First-principles data

With r²SCAN, we obtain for HfZr2 (P-6m2, #187) a lattice parameter a of 5.023 angstrom, a c lattice constant of 3.138 angstrom, a ρ_calc of 8.743 g/cm³ and a mean nearest-neighbor separation of 2.979 angstrom.
Calculations on Rb2KAu3Bi2 (R-3m, #166) (under 2 GPa) with PBEsol yield a lattice parameter a of 6.144 angstrom, a c lattice constant of 21.76 angstrom, a ρ_calc of 8.535 g/cm³, a mean nearest-neighbor separation of 3.055 angstrom, a distance from potassium to the closest atom in its first coordination shell of 3.858 angstrom and a longest K–X distance (X = first-shell neighbor) of 4.038 angstrom.
Calculations on Ba4Y3LuO10 (Cm, #8) (-3% isotropic strain within the (010) plane) with r²SCAN yield a lattice parameter a of 8.664 angstrom, a cell parameter along the b axis of 17.12 angstrom, a c lattice constant of 6.031 angstrom, a ρ_calc of 5.952 g/cm³, a mean nearest-neighbor separation of 2.250 angstrom and a distance from barium to the closest atom in its first coordination shell of 2.646 angstrom.
Calculations on post-perovskite magnesium metagermanate (-0.5% isotropic strain within the (100) plane) with r²SCAN yield a lattice parameter a of 2.813 angstrom, a cell parameter along the b axis of 9.295 angstrom, a c lattice constant of 6.896 angstrom, a ρ_calc of 5.339 g/cm³, a mean nearest-neighbor separation of 1.924 angstrom and a distance from oxygen to the closest atom in its first coordination shell of 1.889 angstrom. As measured, unstrained MgGeO3 (ilmenite, R-3) has a density of 4.97 g/cm³.
With r²SCAN+rVV10, we obtain for PbBrI (P2_1/m, #11) a lattice parameter a of 7.367 angstrom, a cell parameter along the b axis of 4.484 angstrom, a c lattice constant of 7.752 angstrom, a ρ_calc of 5.798 g/cm³, a mean nearest-neighbor separation of 3.105 angstrom and a β (conventional cell) of 112.2 °.
Calculations on V4Co4SiGe3 (P-43m) (at 8 GPa) with HSE06 yield a lattice parameter a of 5.353 angstrom, a ρ_calc of 7.423 g/cm³, a mean nearest-neighbor separation of 2.308 angstrom, a distance from germanium to the closest atom in its first coordination shell of 2.327 angstrom, a longest Ge–X distance (X = first-shell neighbor) of 2.327 angstrom and a (V − V_0)/V_0 of -3.497 %.
Calculations on CdBe3S3Se (Pmm2) (+3% uniaxial strain along [100]) with HSE06 yield a lattice parameter a of 3.720 angstrom, a cell parameter along the b axis of 3.610 angstrom, a c lattice constant of 10.52 angstrom, a ρ_calc of 3.698 g/cm³, a mean nearest-neighbor separation of 2.201 angstrom and a distance from cadmium to the closest atom in its first coordination shell of 2.505 angstrom.
With HSE06+D3, we obtain for ZnPSeS2 (C2/m, #12) a lattice parameter a of 6.109 angstrom, a cell parameter along the b axis of 10.39 angstrom, a c lattice constant of 7.020 angstrom, a ρ_calc of 3.726 g/cm³, a mean nearest-neighbor separation of 2.158 angstrom and a β (conventional cell) of 106.6 °.
Calculations on monoclinic indium niobate with r²SCAN yield a lattice parameter a of 4.862 angstrom, a cell parameter along the b axis of 5.804 angstrom, a c lattice constant of 5.158 angstrom, a ρ_calc of 6.201 g/cm³, a mean nearest-neighbor separation of 1.956 angstrom and a β (conventional cell) of 91.03 °. Experiment gives it a = 4.843, b = 5.771, c = 5.149 Å (powder X-ray diffraction at ambient conditions, on the paper's own axes).
Calculations on CdPtF6 (R-3, #148) with r²SCAN (remark: doubtful: two programs disagree under PBEsol) yield a lattice parameter a of 5.105 angstrom. In experiments on it, a = 5.118, c = 14.623 Å (diffraction).
With r²SCAN, we obtain for Pb2GeSn (P3m1, #156) (-0.8% isotropic strain within the (0001) plane) a lattice parameter a of 4.578 angstrom, a c lattice constant of 15.36 angstrom, a ρ_calc of 7.218 g/cm³, a mean nearest-neighbor separation of 2.784 angstrom, a distance from tin to the closest atom in its first coordination shell of 2.804 angstrom and a longest Sn–X distance (X = first-shell neighbor) of 2.878 angstrom.
With r²SCAN, we obtain for Al4NPAs2 (Pm, #6) a lattice parameter a of 6.108 angstrom, a cell parameter along the b axis of 3.730 angstrom, a c lattice constant of 6.506 angstrom, a ρ_calc of 3.392 g/cm³, a mean nearest-neighbor separation of 2.164 angstrom and a β (conventional cell) of 90.33 °.
With r²SCAN, we obtain for YZrCu2Ga2 (P-6m2, #187) a lattice parameter a of 4.228 angstrom, a c lattice constant of 6.942 angstrom, a ρ_calc of 6.903 g/cm³ and a mean nearest-neighbor separation of 2.612 angstrom.
Calculations on Ba2Cd (C2/m) with r²SCAN yield a lattice parameter a of 6.046 angstrom, a cell parameter along the b axis of 6.046 angstrom, a c lattice constant of 8.314 angstrom, a ρ_calc of 4.541 g/cm³, a mean nearest-neighbor separation of 3.628 angstrom and a mean separation ⟨d⟩ between cadmium and its 8 closest neighbors of 3.628 angstrom.
Calculations on beta-oxalic acid (C2H2O4) (under 3 GPa) with r²SCAN+D3(BJ) yield a lattice parameter a of 5.213 angstrom, a cell parameter along the b axis of 5.550 angstrom, a c lattice constant of 5.114 angstrom, a ρ_calc of 2.282 g/cm³, a mean nearest-neighbor separation of 1.120 angstrom and a distance from oxygen to the closest atom in its first coordination shell of 1.017 angstrom. When C2H2O4 (P21/c) is measured, a = 5.327, b = 6.013, c = 5.446 Å (single crystal, 298 K, single-crystal X-ray diffraction, on the paper's own axes).
With r²SCAN, we obtain for BeZn3S4 (R3m, #160) (+2.4% axial strain in the [1-100] direction) a lattice parameter a of 3.782 angstrom, a c lattice constant of 36.44 angstrom, a ρ_calc of 3.742 g/cm³, a mean nearest-neighbor separation of 2.248 angstrom, a distance from zinc to the closest atom in its first coordination shell of 2.312 angstrom and a longest Zn–X distance (X = first-shell neighbor) of 2.330 angstrom.